Calculated properties

Task: estimate the PBE+D3(BJ) result for ScGaO₃ [P3m1].
Answer: stiffness matrix element C33 68.60 GPa, stiffness matrix element C44 38.11 GPa and Poisson's ratio (Hill) 0.259

Q: What does PBE+D4 give for Li2CdSiSe4 [I-4]?
A: The stiffness matrix element C33 is 51.22 GPa and the stiffness matrix element C44 is 21.82 GPa.

Q: What does r2SCAN+rVV10 give for PbBr₂ [P3m1]?
A: The stiffness matrix element C33 is 17.84 GPa, the stiffness matrix element C44 is 7.30 GPa and the Poisson's ratio (Hill) is 0.309.

Task: estimate the DFT (PBE) result for tetragonal ZrO₂.
Answer: stiffness matrix element C33 253.6 GPa, stiffness matrix element C44 13.65 GPa, Poisson's ratio (Hill) 0.355, polycrystalline longitudinal sound velocity 6.333 km s⁻¹, polycrystalline transverse sound velocity 3.005 km s⁻¹ and Debye temperature (elastic) 445.7 K
Experimentally, it has a Poisson's ratio of 0.31 (tetragonal, TZP ceramic). Experimentally, ZrO2 (phase not stated) has a longitudinal speed of sound of 7020 m/s, or 7.02 km/s (ceramic, sample density 5.70 g/cm3) and a transverse speed of sound of 3660 m/s (ceramic, sample density 5.70 g/cm3).

Q: What does PBE+D3(BJ) give for Sb₂S₃ [P-3m1]?
A: The stiffness matrix element C33 is 42.52 GPa, the stiffness matrix element C44 is 11.47 GPa and the Poisson's ratio (Hill) is 0.284.

Task: estimate the DFT (PBE) result for PbAs₂O₆ [P-31m].
Answer: stiffness matrix element C33 138.4 GPa, stiffness matrix element C44 40.11 GPa, Poisson's ratio (Hill) 0.292, polycrystalline longitudinal sound velocity 5.414 km s⁻¹, polycrystalline transverse sound velocity 2.936 km s⁻¹ and Debye temperature (elastic) 412.2 K

Task: estimate the DFT (PBEsol) result for CdZnGe2O6 [R3].
Answer: stiffness matrix element C33 201.7 GPa, stiffness matrix element C44 25.39 GPa, Poisson's ratio (Hill) 0.351, polycrystalline longitudinal sound velocity 5.876 km s⁻¹, polycrystalline transverse sound velocity 2.813 km s⁻¹ and Debye temperature (elastic) 427.6 K

Q: What does r2SCAN meta-GGA give for chalcopyrite ZnGeAs2 [I-42d]?
A: The stiffness matrix element C33 is 111.4 GPa, the stiffness matrix element C44 is 57.81 GPa, the Poisson's ratio (Hill) is 0.240, the polycrystalline longitudinal sound velocity is 4.955 km s⁻¹, the polycrystalline transverse sound velocity is 2.897 km s⁻¹ and the Debye temperature (elastic) is 339.0 K.
When it is measured, the transverse speed of sound is 2.73 km/s and the Debye temperature is 263 K (from elastic constants).

Q: What does DFT (PBEsol) give for Zn₃SeTe₂ [P3m1]?
A: The stiffness matrix element C33 is 100.3 GPa, the stiffness matrix element C44 is 22.03 GPa, the Poisson's ratio (Hill) is 0.298, the polycrystalline longitudinal sound velocity is 3.941 km s⁻¹, the polycrystalline transverse sound velocity is 2.113 km s⁻¹ and the Debye temperature (elastic) is 237.1 K.

Task: estimate the PBE+D3 result for wurtzite GaAs [P6₃mc].
Answer: stiffness matrix element C33 150.6 GPa, stiffness matrix element C44 32.25 GPa, Poisson's ratio (Hill) 0.250, estimated Vickers hardness (empirical correlation) 6.055 GPa, polycrystalline longitudinal sound velocity 4.852 km s⁻¹ and polycrystalline transverse sound velocity 2.801 km s⁻¹
When GaAs (F-43m) is measured, the Poisson's ratio is 0.244 (isotropic average of measured elastic constants), the Knoop hardness is 7.5 GPa, the longitudinal speed of sound is 5.24 km/s and the transverse speed of sound is 3.35 km/s (300 K).

Task: estimate the DFT (PBE) result for SrBaOS [P4/mmm].
Answer: stiffness matrix element C33 93.94 GPa, stiffness matrix element C44 26.56 GPa, Poisson's ratio (Hill) 0.238, polycrystalline longitudinal sound velocity 4.719 km s⁻¹, polycrystalline transverse sound velocity 2.767 km s⁻¹ and Debye temperature (elastic) 309.7 K

Q: What does DFT (PBE) give for W₂MoN₃ [I4/mmm]?
A: The stiffness matrix element C33 is 585.4 GPa, the stiffness matrix element C44 is 123.9 GPa, the Poisson's ratio (Hill) is 0.285, the polycrystalline longitudinal sound velocity is 6.505 km s⁻¹, the polycrystalline transverse sound velocity is 3.564 km s⁻¹ and the Debye temperature (elastic) is 541.8 K.

Task: estimate the DFT (PBEsol) result for Zr₂HfN₃ [P-3m1].
Answer: stiffness matrix element C33 440.5 GPa, stiffness matrix element C44 206.8 GPa, isotropically averaged Drude plasma energy 8.244 eV, Drude plasma frequency for light polarized in the basal plane 8.352 eV, unscreened plasma frequency along c 8.023 eV and direction-averaged resistivity scaling figure of merit (ρ_0λ) 7.275 10⁻¹⁶ Ω m²

Task: estimate the PBE+D3(BJ) result for WSSe [P-3m1].
Answer: stiffness matrix element C33 67.76 GPa, stiffness matrix element C44 21.69 GPa and Poisson's ratio (Hill) 0.198

Task: estimate the DFT (PBEsol) result for t-HfO₂.
Answer: stiffness matrix element C33 341.5 GPa, stiffness matrix element C44 30.23 GPa and Poisson's ratio (Hill) 0.333
In the lab, HfO2 (phase not stated) shows a Poisson's ratio of 0.25 (bulk value).

Task: estimate the DFT (PBE) result for NaLaHf2O6 [P4/mmm].
Answer: stiffness matrix element C33 344.6 GPa, stiffness matrix element C44 63.59 GPa, Poisson's ratio (Hill) 0.284, polycrystalline longitudinal sound velocity 6.174 km s⁻¹, polycrystalline transverse sound velocity 3.393 km s⁻¹ and Debye temperature (elastic) 469.2 K

Q: What does DFT (PBEsol) give for AlGaAsSb [P3m1]?
A: The stiffness matrix element C33 is 127.8 GPa and the stiffness matrix element C44 is 27.05 GPa.

Q: What does DFT (PBEsol) give for La2Ag17 [R-3m]?
A: The stiffness matrix element C33 is 158.7 GPa, the stiffness matrix element C44 is 21.42 GPa, the Poisson's ratio (Hill) is 0.371, the polycrystalline longitudinal sound velocity is 3.769 km s⁻¹, the polycrystalline transverse sound velocity is 1.705 km s⁻¹ and the Debye temperature (elastic) is 214.2 K.

Task: estimate the r2SCAN meta-GGA result for HgZnTe₂ [P3m1].
Answer: stiffness matrix element C33 88.00 GPa, stiffness matrix element C44 15.32 GPa, Poisson's ratio (Hill) 0.318, polycrystalline longitudinal sound velocity 3.148 km s⁻¹, polycrystalline transverse sound velocity 1.625 km s⁻¹ and Debye temperature (elastic) 170.9 K

Task: estimate the DFT (PBEsol) result for Al₃PAsSb [P3m1] (lattice fixed to that of Ga₃PAsSb).
Answer: stiffness matrix element C33 139.4 GPa, stiffness matrix element C44 31.35 GPa, Poisson's ratio (Hill) 0.284, polycrystalline longitudinal sound velocity 5.786 km s⁻¹, polycrystalline transverse sound velocity 3.179 km s⁻¹ and Debye temperature (elastic) 367.2 K

Task: estimate the r2SCAN meta-GGA result for Sc2GaAlO6 [R3] (on the lattice of Sc2InAlO6).
Answer: stiffness matrix element C33 205.9 GPa, stiffness matrix element C44 52.81 GPa, Poisson's ratio (Hill) 0.276, polycrystalline longitudinal sound velocity 7.112 km s⁻¹, polycrystalline transverse sound velocity 3.955 km s⁻¹ and Debye temperature (elastic) 588.2 K

Task: estimate the DFT (PBEsol) result for S [P3121].
Answer: stiffness matrix element C33 120.1 GPa, stiffness matrix element C44 7.30 GPa and Poisson's ratio (Hill) 0.256
Experimentally, S (amorphous, glassy) has a Poisson's ratio of 0.379 (273 K).

Task: estimate the DFT-LDA result for NiSe [Fm-3m].
Answer: stiffness matrix element C33 171.3 GPa, stiffness matrix element C44 75.19 GPa, Poisson's ratio (Hill) 0.369, polycrystalline longitudinal sound velocity 4.998 km s⁻¹, polycrystalline transverse sound velocity 2.278 km s⁻¹ and Debye temperature (elastic) 315.0 K

Task: estimate the DFT-LDA result for SrBaF₄ [P4/mmm].
Answer: stiffness matrix element C33 137.8 GPa, stiffness matrix element C44 34.35 GPa, Poisson's ratio (Hill) 0.325, polycrystalline longitudinal sound velocity 5.161 km s⁻¹, polycrystalline transverse sound velocity 2.628 km s⁻¹ and Debye temperature (elastic) 343.4 K